First-principles data

Within r2SCAN+rVV10, GdCl2 (P63/mmc) is found to have a cell volume per atom of 26.0 Å³ per atom.

CoVO$_3$ (No. 2) was studied in r2SCAN+U, where its cell volume per atom equals 10.1 Å³ per atom.

Zr$_2$Mn$_4$BeN$_2$ (No. 107) was studied in r2SCAN+rVV10, where its cell volume per atom equals 12.8 Å³ per atom.

Within DFT-r2SCAN, MoBeB (No. 194) is found to have a cell volume per atom of 9.3 Å³ per atom.

Within r2SCAN+rVV10, BaCO$_3$·H$_2$O (No. 11) is found to have a cell volume per atom of 12.3 Å³ per atom.

Within DFT-PBE, CsGaS$_2$-mC16 is found to have a cell volume per atom of 33.1 Å³ per atom. Experimentally, CsGaS2 (C2/c) has a volume of 30.83 Å³/atom (diffraction).

Mg3Ni6SiB2 (R-3m) was studied in DFT-r2SCAN, where its cell volume per atom equals 11.6 Å³ per atom.

Within r2SCAN+U, Ag$_6$V$_2$F$_9$ (No. 2) is found to have a cell volume per atom of 14.1 Å³ per atom.

Within DFT-r2SCAN, Ce$_2$CoGe$_6$ (No. 38) is found to have a cell volume per atom of 20.1 Å³ per atom.

PbGeO$_3$ (No. 148) was studied in DFT-r2SCAN, where its cell volume per atom equals 18.1 Å³ per atom. As measured, it has a volume of 17.08 Å³/atom (293 K, diffraction).

Within DFT-PBE, Ti2Co (I4/mcm) (no spin) is found to have a cell volume per atom of 14.9 Å³ per atom. Measurements on Ti2Co (Fd-3m) find a volume of 12.70 Å³/atom (diffraction).

Be$_2$N (No. 225) was studied in DFT-PBE, where its cell volume per atom equals 7.2 Å³ per atom.

Ir$_9$Si (No. 83) was studied in DFT-r2SCAN, where its cell volume per atom equals 14.0 Å³ per atom.

LiZrRhSn (No. 216) was studied in DFT-r2SCAN, where its cell volume per atom equals 16.7 Å³ per atom.

Within r2SCAN+U, SrCo(TeO3)2 (P21) is found to have a cell volume per atom of 15.1 Å³ per atom.

Within r2SCAN+U, Li$_2$Co$_3$F$_{12}$ (No. 1) is found to have a cell volume per atom of 10.5 Å³ per atom.

KAu(CN)2 (R-3) was studied in DFT-r2SCAN, where its cell volume per atom equals 22.3 Å³ per atom. When KAu(CN)2 (R-3) is measured, the volume is 22.41 Å³/atom (diffraction).

Within DFT-r2SCAN, RbNbO$_3$ (No. 87) is found to have a cell volume per atom of 18.6 Å³ per atom. As measured, RbNbO3 (P-1) has a volume of 17.24 Å³/atom (diffraction).

Within r2SCAN+rVV10, Be$_3$As$_2$ (No. 142) is found to have a cell volume per atom of 14.7 Å³ per atom.

Within DFT-r2SCAN, chalcopyrite MnGeAs$_2$ is found to have a cell volume per atom of 23.4 Å³ per atom.

SnICl (Pnma) was studied in r2SCAN+rVV10, where its cell volume per atom equals 34.9 Å³ per atom.

Ti6Ga2B (P-62m) was studied in DFT-r2SCAN, where its cell volume per atom equals 15.2 Å³ per atom.

Within DFT-r2SCAN, NaLuTe$_2$ (No. 194) is found to have a cell volume per atom of 31.4 Å³ per atom.

Within r2SCAN+rVV10, Y$_2$Te$_3$ (No. 12) is found to have a cell volume per atom of 34.5 Å³ per atom.